Simulation summary

- rhombohedral ZnZrO3 (zinc zirconate) (space group R3c): DFT (PBEsol) VRH shear modulus G 69.09 GPa, VRH Young's modulus 183.1 GPa, single-crystal elastic constant C11 289.5 GPa, single-crystal elastic constant C12 150.9 GPa, single-crystal elastic constant C13 119.2 GPa
- monoclinic Sb2OS2 (antimony oxysulfide) (space group C2/m), isolated sheet, N = 2 layers: r²SCAN+D3(BJ) IP 5.5 eV
- Janus PtSSe (space group P3m1), sheet, 1 layer: vdW-DF-C09 (remark: doubtful: it includes the strain energy of another functional's geometry) formation enthalpy -0.3 eV atom⁻¹
- tetragonal V2Al5 (100) (space group P4/mbm), thickness t = 4.5 Å: DFT (PBEsol) ⟨d_NN⟩ 2.582 Å, z_max − z_min of the slab's atomic positions 4.036 Å, separation of the closest pair of atoms 2.555 Å
- 3R-molybdenum diselenide, isolated sheet, layer count 1: MACE-MPA-0+D3(BJ) (machine-learned potential) cleavage energy 0.5 J/m2
- orthorhombic SiC (silicon carbide) (space group Pmm2), biaxially strained by +2.4% in the (010) plane: GFN1-xTB (tight binding) DOS near E_F (about ±0.4 eV) 0.194 states/eV per atom
- C11b Hf2Cu, Pt_Cu, -0.8% biaxial strain in the (001) plane, 1/9 doping: DFT (PBEsol) substitutional energy -1.8 eV
- LiCaAlF6 (space group P312), (11-20) surface, 10.0 Å film: DFT (PBEsol) calculated smallest direct gap 6.308 eV [measured: bulk LiCaAlF6 (P-31c): band gap = 12.65 eV (single crystal, synchrotron VUV reflection and luminescence excitation spectra)]
- AlSb (space group F-43m): MACE-MPA-0 (machine-learned potential) VRH shear modulus G 25.00 GPa, VRH Young's modulus 64.91 GPa, single-crystal elastic constant C11 76.26 GPa, single-crystal elastic constant C12 42.34 GPa, single-crystal elastic constant C44 32.43 GPa [measured: shear modulus = 31.1 GPa (zincblende, isotropic polycrystal average), Young's modulus = 83 GPa (polycrystal, 298 K), C11 = 89.4 GPa (300 K), C12 = 44.2 GPa (single crystal, 298 K, adiabatic), C44 = 41.6 GPa (cubic ZnS structure)]
- monoclinic In2Ga2N3As (space group Cm): LAK (remark: doubtful: it includes the strain energy of another functional's geometry) E_mix (ref. In4N3As and Ga4N3As, both Cm) 121.7 meV atom⁻¹
- rhombohedral Li4CdP2 (11-20) (space group R-3m), thickness t = 8.7 Å: PBE+D3(BJ) (remark: doubtful: it includes the strain energy of another functional's geometry) surface energy per unit area 0.7 J/m2
- orthorhombic Ru2CoCuAl2 (100) (space group Cmmm), thickness t = 4.1 Å: r2SCAN meta-GGA net magnetization 0.6 μB per atom
- rhombohedral Cr2Se2Te (space group R3m): TPSS calculated VBM–CBM gap 0.0 eV
- NiAl2 (space group P-3m1), Sn substituting for Al, 1 in 18: DFT-LDA DOS near E_F (about ±0.4 eV) 0.421 states/eV per atom
- InGaPSb (space group P3m1), neutral P vacancy, 36-atom cell: DFT (PBE) DOS near E_F (about ±0.4 eV) 0.203 states/eV per atom
- CaAl2Si2-type BaCd2As2 (space group P-3m1), (10-11) surface, 6.9 Å film: HSE06@PBE calculated VBM–CBM gap 1.1 eV [measured: bulk BaCd2As2 (P-3m1): band gap = 0.73 eV (powder, photoluminescence)]
- monoclinic Ge2Sb2Te5 (GST) (space group Cm): revTPSS (remark: doubtful: it includes the strain energy of another functional's geometry) formation enthalpy -0.1 eV atom⁻¹ [measured: Ge2Sb2Te5 (layered tetradymite-like, P-3m1): formation enthalpy = -96.16 kJ/mol (298 K, silver-saturated, extrapolated from 455-505 K, EMF of galvanic cells)]
- NbWS3Se (space group P3m1), neutral Se-on-S antisite (site 1 of 3), 24-atom cell: r2SCAN meta-GGA DOS near E_F (about ±0.4 eV) 0.360 states/eV per atom
- SnSi5 (space group Pm): optB88-vdW (remark: doubtful: the gap is so narrow that the bands may be inverted) m_h* (harmonic average over directions) 0.191 mₑ
- tetragonal ordered BaHf0.5Zr0.5O3 (space group P4/mmm), V_Hf^{×}, 40-atom cell, chemical potentials of the pure elements: MACE-MPA-0 (machine-learned potential) formation energy E_f 16.2 eV
- monoclinic ordered YSc0.5In0.5N2 (space group Cm): PET-MAD-S 1.6 (machine-learned potential) (remark: without LO-TO splitting) highest Γ-point phonon frequency 591 1/cm
- MgZnSe2 (space group P3m1), (11-20) surface, 8.3 Å film: revPBE+D3 IP 5.9 eV
- HfTa4NbN6 (space group Cm): DFT (PBE) DOS near E_F (about ±0.4 eV) 0.332 states/eV per atom
- trigonal AuCu2 (11-20) (space group P-3m1), thickness t = 4.2 Å: EAM (force field) surface energy per unit area 1.7 J/m2
- trigonal ordered Si0.5Ge0.25Sn0.25 (11-20) (space group P3m1), d_slab = 8.1 Å, hydrogen termination: DFT (PBEsol) IP 4.6 eV
- trigonal ordered Ge0.25Si0.75 (space group P3m1), Al_Si (site 8 of 9), 1 out of 36: DFT (PBE) (remark: doubtful) total magnetization of the cell 0.330 Bohr magnetons, maximum site-projected spin moment 0.017 Bohr magnetons
- rhombohedral YLuSc2O6 (space group R3): DFT-LDA conduction-band effective mass 1.45 mₑ
- B20 nickel monosilicide (001), thickness t = 6.8 Å: DFT (PBEsol) work function 4.6 eV [measured: NiSi (Pnma): work function = 4.82 eV]
- GaAl2P2As (space group P3m1), (11-20) surface, 5.9 Å film: DFT (PBE) electron affinity (EA) 4.9 eV
- vacancy-ordered double perovskite cesium hexachlorostannate (space group Fm-3m): HSEsol calculated largest E_g near the Fermi energy 3.890 eV, calculated HOMO-LUMO gap 3.890 eV [measured: band gap = 3.9 eV (vacancy-ordered double perovskite)]
- monoclinic TaTiAl8 (110) (space group P2/m), thickness t = 7.6 Å: DFT (PBE) calculated VBM–CBM gap 0.0 eV
- trigonal TaMoS3Se (space group P3m1): r²SCAN+rVV10 DOS near E_F (about ±0.4 eV) 0.341 states/eV per atom